Simulation summary

[DFT (PBE)] Pb2SnTiO6 in P4mm (remark: without LO-TO splitting): highest-frequency Γ mode without LO–TO splitting = 723 cm-1
[PET-MAD-S 1.6 (machine-learned potential)] HfPdCo2Si4 in #6, pressurized to 8 GPa: mean atomic volume = 13.0 Å^3/atom
[DFT (PBE)] AuLi7O4 in #166, pressurized to 8 GPa: lattice parameter a = 5.850 angstrom, unit-cell edge length c = 13.84 angstrom, volumetric mass density = 3.760 g cm⁻³, ⟨d_NN⟩ = 1.760 angstrom, d_min(Au–first shell) = 2.014 angstrom, largest Au–ligand distance in the first coordination shell = 2.014 angstrom
[DFT (PBE)] K7MnAs4 in Pmn21: largest on-site spin moment = 2.520 μB
[PET-MAD-S 1.6+D3(BJ) (machine-learned potential)] ZrSn4S8Se2 in #156: B_0 = 39 GPa
[DFT (PBEsol)] TaZr2NbO8 in #115: ΔH_f = -2.99 eV/atom
[r2SCAN meta-GGA] VHfTaSe6 in P3m1, +3% biaxial strain in the (0001) plane: magnetization M = 0.13 Bohr magnetons per atom
[PBE0] CdMnSe2 in #6, (100) biaxial strain, ε = +2%: calculated energy band gap = 2.78 eV
[HSE06@PBE] H2ZrTeO6 in R-3, at 4 GPa: calculated energy band gap = 4.74 eV
[PET-OMat-S (machine-learned potential)] Ta3Ir2Co6Al in #8: ΔH_f = -0.25 eV/atom
[DFT (PBE)] zinc telluride in #216 (remark: doubtful): ε_∞ (isotropic average) = 9.125, n_avg (long-wavelength limit, mean over directions) = 3.021 [experiment: electronic permittivity = 7.28 (sphalerite), refractive index = 2.8 (zincblende, at 1030 nm)]
[DFT (PBEsol)] millerite (NiS) in R3m: mean atomic volume = 13.2 Å^3/atom [experiment: volume = 14.02 Å³/atom (diffraction)]
[DFT (PBE)] RuNiCoAl2 in #107: density of states N(E) averaged over approximately E_F ± 0.2 eV = 0.746 states/eV per atom, spin polarisation near the Fermi level = -51.59 %, largest on-site spin moment = 1.738 μB
[DFT (PBEsol)] NbRuSi in #216 (remark: without LO-TO splitting): highest-frequency Γ mode without LO–TO splitting = 268 cm-1
[DFT-LDA] YNbO4 in Cmmm, at 3 GPa: calculated energy band gap = 2.21 eV [experiment: YNbO4 (monoclinic fergusonite, C2/c) at ambient pressure: band gap = 4.55 eV (powder, UV-vis diffuse reflectance)]
[DFT (PBEsol)] vanadium ditelluride, sheet: workfunction = 4.61 eV